DFT results

Co2HfSi2 (I4/mmm, #139)
functional: GGA-PBEsol
volume: 13.0 A^3/atom

Pd2Te2SeS (P3m1)
functional: r²SCAN+D3(BJ)
mean density of states in a window of roughly ±0.4 eV centred on E_F: 0.437 states/eV per atom

NiAs-type CrSb(10-10) slab, 10.4 Å film
functional: LDA
mean density of states in a window of roughly ±0.2 eV centred on E_F: 0.497 states/eV per atom
largest on-site spin moment: 3.328 Bohr magnetons

SbBr3 (C2/m, #12)
functional: r²SCAN+D3(BJ)
calculated bandgap: 2.45 eV

h-MgO(0001) slab, 12.7 Å film
functional: HSE
calculated E_g (direct): 4.832 eV
measured: bulk MgO (Fm-3m): band gap 7.8 eV (direct)

moncheite (PtTe2), (10-10) surface plane, 14.0 Å film
functional: r²SCAN+SOC
remark: doubtful: it includes the strain energy of another functional's geometry
surface energy γ: 0.56 J m⁻²

Y2CaSe4 (I41/amd, #141), Sc replacing Y (ScY), 1 in 8
functional: GGA-PBE
lattice parameter a: 8.469 Å
lattice parameter c: 11.95 Å
average of the 6 shortest interatomic distances from the doping site: 2.760 Å
relative change in mean atomic volume: -1.401 %

NiAs-type AlAs (P63/mmc), (11-20) surface, 7.5 Å film
functional: GGA-PBEsol
surface energy γ: 0.62 J m⁻²

ZrCuSn2 (P4/nmm, #129)
functional: GGA-PBEsol
heat of formation: -0.40 eV/atom

GeSiO4(1 0 0) slab (P-421m, #113), 8.7 Å film
functional: r²SCAN
ionization potential (IP): 8.84 eV

B1 TiC, O replacing C (OC), 1 in 16
functional: GGA-PBEsol
energy of substitution: -4.45 eV

BN (Cmc21), under -3% of biaxial strain in the (10-10) plane
functional: HSE06@PBE
calculated max. energy gap near E_F: 6.415 eV
calculated E_gap (HOMO-LUMO): 6.415 eV
measured: unstrained BN (phase not stated): band gap 6.4 eV (300 K, indirect)

Ru, (10-10) film, about 12 Å thick, with Fe for the outermost Ru
functional: PW91
mean density of states in a window of roughly ±0.2 eV centred on E_F: 1.182 states/eV per atom
spin polarisation in the vicinity of the Fermi level: -14.45 %
largest on-site spin moment: 2.671 Bohr magnetons

Ge2NPO (Cc)
functional: MACE-MPA-0 (machine-learned potential)
lowest zone-center optical phonon frequency (negative if imaginary): 88.18 cm-1

ZnWO4 (P2/c, #13)
functional: GGA-PBEsol
heat of formation: -2.00 eV/atom
measured: formation enthalpy -293 kcal/mol (298 K)

WMo2 (Fmmm, #69)
functional: PET-MAD-S 1.6 (machine-learned potential)
heat of formation: 0.00 eV/atom

LiNbO3, (0001) film, about 9 Å thick, with K for the outermost Li
functional: r²SCAN+rVV10
ionization potential (IP): 3.61 eV

Fe3PtPdNi (Amm2, #38)
functional: MACE-MPA-0 (machine-learned potential)
heat of formation: -0.11 eV/atom

rocksalt ZrN(0 0 1) slab (Fm-3m, #225), 6.8 Å film
functional: PW91
mean density of states in a window of roughly ±0.2 eV centred on E_F: 0.329 states/eV per atom

NbMoSe4 (P-6m2), neutral Nb interstitial, 24-atom cell
functional: GGA-PBE
remark: doubtful
mean density of states in a window of roughly ±0.4 eV centred on E_F: 0.325 states/eV per atom

GeBi2Te4 (R-3m, #166), sheet, 1 layer
functional: rev-vdW-DF2
cleavage energy: 0.33 J m⁻²

SrZrNb2O8 (C2, #5)
functional: LAK
remark: doubtful: it includes the strain energy of another functional's geometry
heat of formation: -3.33 eV/atom

TaMoSe4, sheet
functional: GGA-PBE
lattice parameter a: 3.405 Å
unit-cell parameter b: 5.908 Å
thickness between the outermost atoms: 3.349 Å

insizwaite (PtBi2)
functional: PET-OMat-S (machine-learned potential)
volume: 26.6 A^3/atom
measured: volume 25.08 Å³/atom (diffraction)

ZnTe(1 1 0) slab, 13.1 Å film
functional: LDA
electron affinity χ: 4.02 eV
measured: ZnTe (zincblende, F-43m): electron affinity 3.53 eV

Zr3Ga2(1 0 0) slab (P4/mbm, #127), 11.0 Å film
functional: GGA-PBE
mean density of states in a window of roughly ±0.2 eV centred on E_F: 1.325 states/eV per atom

Ta2NbGe6 (C222, #21)
functional: PET-MAD-S 1.6 (machine-learned potential)
remark: without LO-TO splitting
ω_max(Γ): 252 cm-1

thortveitite (Sc2Si2O7) (C2/m), (110) surface, 15.2 Å film
functional: LDA
ionization potential (IP): 7.50 eV

MnFeSe2 (P-4m2, #115), sheet, 4 layers
functional: rev-vdW-DF2
net spin moment: 0.66 Bohr magnetons per atom

GaAl2N3 (Cm, #8), neutral Al vacancy (VAl) (site 4 of 4), 36-atom cell
functional: GGA-PBEsol
remark: doubtful: two programs disagree under PBEsol
total magnetization of the cell: 3 Bohr magnetons

2H-Ge(10-11) slab, 10.9 Å film, hydrogen-capped
functional: GGA-PBE
calculated E_g (direct): 0.648 eV

Mn2GaAl (Pmmm, #47)
functional: GGA-PBE
K_0: 131 GPa